We ran PBE0 on GaMo4S8 in F-43m and found that its length of lattice vector a is 9.739 Å. In the lab, it shows a = 9.74 Å (diffraction).